Mn2Ge [P-62m, #189] was studied in r2SCAN, where its E_form equals -0.20 eV/atom. The (11-20) surface of Ni3Fe [R-3m] (3.7 Å film) was studied in HSE06, where its calculated energy band gap equals 0.00 eV. Within PBEsol, the (10-10) face of Hf6CuAs2 [P-62m, #189] (12.7 Å slab) is found to have a surface energy σ of 1.92 J/m². Experiment gives In0.75Ga0.25P (P63mc) a band gap of 1.6 eV (nanostructure, 10 K, photoluminescence assigned to band-to-band emission). Within SOGGA11-X, ordered In0.75Ga0.25P [I-42m, #121] is found to have a calculated width of the largest electronic gap close to EF of 3.280 eV and a calculated E_LUMO − E_HOMO of 3.280 eV. Ti10ON [P-1, #2] was studied in MACE-MPA-0 (machine-learned potential), where its E_mix (ref. Ti5O and Ti5N, both C2/c) equals -0.819 meV per atom. Sb_Bi in Sc4GeCBi [P21/m, #11] (on 1 of 4 sublattice sites) was studied in PBEsol, where its density of states within about 0.4 eV of the Fermi energy equals 0.600 states/eV per atom. Within r2SCAN, Rh2CuGe [Fm-3m, #225] is found to have a unit cell dimension a of 5.933 Å. Neutral v_Al (site 4 of 4) in Sc3HfAl8 [Cm, #8] (36 atoms/cell) was studied in r2SCAN+D3(BJ)+SOC, where its density of states within about 0.4 eV of the Fermi energy equals 0.549 states/eV per atom. Within r2SCAN+SOC, Re substituting for Al in L12 TiAl3 [Pm-3m] (1 in 24) is found to have a density of states within about 0.4 eV of the Fermi energy of 0.457 states/eV per atom. Within rev-vdW-DF2, Si2S3 [R-3, #148] is found to have a volume of 20.1 Å³/atom. Hg_Ga in InGa2AlSb4 [P-42m, #111] (on 1 of 8 sublattice sites) was studied in PBEsol (remark: doubtful), where its substitution energy equals 0.60 eV. TiCo5 [Cmmm, #65] was studied in MEAM (force field) (remark: doubtful: it relaxed to a cell whose proportions differ from the given one's by over 8%), where its lowest zone-center optical phonon frequency (negative if imaginary) equals 158.8 cm⁻¹.